{"compound": "cubic AgCr4InSe8", "space_group": "F-43m", "method": "r²SCAN", "net magnetic moment [μB per atom]": 0.86}
{"compound": "B2 AlCo", "system": "cell parameters taken from CoFe", "method": "GGA-PBEsol", "net magnetic moment [μB per atom]": 0.00}
{"compound": "cubic F6LiMoRb2", "space_group": "Fm-3m", "system": "cell parameters taken from Cs2LiMoF6", "method": "GGA-PBEsol", "net magnetic moment [μB per atom]": 0.30}
{"compound": "orthorhombic HfMoSe8V2", "space_group": "Cmmm", "method": "GGA-PBEsol", "net magnetic moment [μB per atom]": 0.21}
{"compound": "rhombohedral Li8O6V", "space_group": "R-3", "method": "LDA", "net magnetic moment [μB per atom]": 0.07}
{"compound": "rhombohedral Co2CuNi", "space_group": "R3m", "system": "biaxial ε∥ = +2.4%, (10-10) plane", "method": "r²SCAN", "net magnetic moment [μB per atom]": 1.05}
{"compound": "tetragonal HfN4VZr2", "space_group": "P4mm", "method": "BLYP", "net magnetic moment [μB per atom]": 0.21}
{"compound": "monoclinic BaCrO5Si", "space_group": "C2/c", "method": "PBE+U", "net magnetic moment [μB per atom]": 0.25}
{"compound": "Ba3Mn2O8", "space_group": "R-3m", "method": "HSE06", "net magnetic moment [μB per atom]": 0.31}
{"compound": "tetragonal MnPtSb", "space_group": "P42/mmc", "lab value": "MnPtSb (F-43m): net moment = 1.37 μB/atom (at 2 K, by SQUID magnetometry, on a single crystal)", "method": "rev-vdW-DF2", "net magnetic moment [μB per atom]": 1.45}
{"compound": "tetragonal Cr2MgO4", "space_group": "I41/amd", "method": "PBEsol0", "net magnetic moment [μB per atom]": 0.00}
{"compound": "trigonal CoNiRu", "space_group": "P3m1", "system": "cell parameters taken from RuCoRh", "method": "GGA-PBEsol", "net magnetic moment [μB per atom]": 0.72}
{"compound": "Ba2ZrRuO6", "space_group": "Fm-3m", "system": "on the lattice of Ba2TiRuO6", "method": "HSE06", "net magnetic moment [μB per atom]": 0.20}
{"compound": "rhombohedral AlFeLa2O6", "space_group": "R-3", "method": "r²SCAN", "net magnetic moment [μB per atom]": 0.50}
{"compound": "tetragonal Ba2FeNbO6", "space_group": "P4/mmm", "system": "P4/mmm chemical order, 33% hetero-pairs", "method": "GGA-PBEsol", "net magnetic moment [μB per atom]": 0.40}
{"compound": "hexagonal FePd9", "space_group": "P-6m2", "method": "GGA-PBE", "net magnetic moment [μB per atom]": 0.57}